## ordered Sn₀.₅Ge₀.₅S (Cm)
r²SCAN results
remark: doubtful: it relaxed to a cell whose proportions differ from the given one's by over 8%
mean atomic volume: 23.3 A^3/atom

## NbWMo2 (Pm), -1.5% biaxial strain in the (001) plane
PET-OMAD-S (machine-learned potential) results
mean atomic volume: 15.7 A^3/atom

## magnesium tin oxide MgSn₇O₈ (I4mm)
PBE+D3(BJ) results
mean atomic volume: 17.4 A^3/atom

## Fe4Ni (Fmmm), -1.5% biaxial strain in the (001) plane
LDA results
mean atomic volume: 10.2 A^3/atom

## InAl4P5 (R3m), -3% uniaxial strain along [0001]
PBE results
mean atomic volume: 21.5 A^3/atom

## hafnium tungsten oxide HfWO₄ (P2₁), uniaxially strained by +1.2% along [100]
PBE results
mean atomic volume: 11.2 A^3/atom

## barium strontium vanadium oxide Ba₂SrV₆O₁₅ (C2)
PBE+U results
mean atomic volume: 12.6 A^3/atom

## Ge4S2SeTe (Pm)
rev-vdW-DF2 results
mean atomic volume: 23.5 A^3/atom

## hafnium molybdenum nitride HfMoN₂ (P3̄m1), ε_biax = -1.5% in the (0001) plane
PBE results
mean atomic volume: 10.8 A^3/atom

## ZrHfO4 (P-4m2)
PBEsol results
mean atomic volume: 11.0 A^3/atom

## half-Heusler TaFeSb, ε_biax = +0.5% in the (001) plane
WC results
mean atomic volume: 17.2 A^3/atom

## AgBiO2 (P4mm)
PBE+D3(BJ) results
mean atomic volume: 15.2 A^3/atom

## lead rhenium oxide PbRe₂O₆ (R3̄m)
PET-MAD-S 1.6 (machine-learned potential) results
mean atomic volume: 12.9 A^3/atom

## vanadium tin sulfide VSnS₄ (P2/m)
PBE+D3(BJ) results
remark: not the ground state
mean atomic volume: 19.5 A^3/atom

## TaNbO4 (Pmmm), +2.4% uniaxial strain along [010]
PBEsol results
mean atomic volume: 11.8 A^3/atom

## barium iron nickel carbide BaFe₃NiC (P6/mmm)
PBE results
mean atomic volume: 13.9 A^3/atom

## AlB5N5P (P3m1)
PBE+D3(BJ) results
mean atomic volume: 10.1 A^3/atom

## Ba2TiSnO6 (Pmm2), +0.75% biaxial strain in the (001) plane
rigid-ion Morse (force field) results
remark: doubtful
mean atomic volume: 13.6 A^3/atom

## HfOs (Pm-3m), -1% biaxial strain in the (111) plane
PW91 results
mean atomic volume: 17.1 A^3/atom
measured: unstrained HfOs (Pm-3m): volume = 16.99 Å³/atom (diffraction)

## Ru-Pt-Ni compound Ru₂PtNi (Pmmm)
r²SCAN results
mean atomic volume: 13.3 A^3/atom

## Ga6 N5 P1 (Cm), ε_biax = +1.5% in the (001) plane
GFN1-xTB (tight binding) results
mean atomic volume: 14.8 A^3/atom

## W3Mo2CrN6 (C2/m), +2.4% biaxial strain in the (001) plane
PBE results
mean atomic volume: 10.3 A^3/atom

## zirconium niobium molybdenum nitride ZrNb₂MoN₄ (Cm), ε_biax = +2% in the (100) plane
PBE results
mean atomic volume: 11.4 A^3/atom

## L10 NiFe
SevenNet-l3i5 (machine-learned potential) results
mean atomic volume: 11.3 A^3/atom
measured: volume = 11.49 Å³/atom (diffraction)

## potassium lanthanum zirconium oxide KLaZr₂O₆ (Fm3̄m)
MACE-MPA-0 (machine-learned potential) results
mean atomic volume: 14.5 A^3/atom

## lead zirconium titanium oxide Pb₂ZrTiO₆ (I4mm), uniaxially strained by -1% along [100]
PET-OMat-S (machine-learned potential) results
mean atomic volume: 14.2 A^3/atom

## Be1 Cd1 Se1 Te1 (P3m1)
PBE results
mean atomic volume: 26.0 A^3/atom

## nickeline (NiAs) (P63/mmc)
r²SCAN results
mean atomic volume: 14.1 A^3/atom
measured: volume = 14.07 Å³/atom (diffraction)

## ordered In₀.₅Ga₀.₅N (Pna2₁)
GFN1-xTB (tight binding) results
mean atomic volume: 14.9 A^3/atom

## ordered Cd₀.₂Hg₀.₈Te (R3m)
Stillinger-Weber (force field) results
mean atomic volume: 33.8 A^3/atom

## zincblende InAs, uniaxially strained by -0.75% along [111]
PBE results
mean atomic volume: 29.5 A^3/atom
measured: unstrained InAs (F-43m): volume = 27.79 Å³/atom (diffraction)

## barium lead zirconium oxide BaPbZr₂O₆ (P4/mmm), uniaxially strained by +1.5% along [110]
PET-OMat-S (machine-learned potential) results
mean atomic volume: 15.0 A^3/atom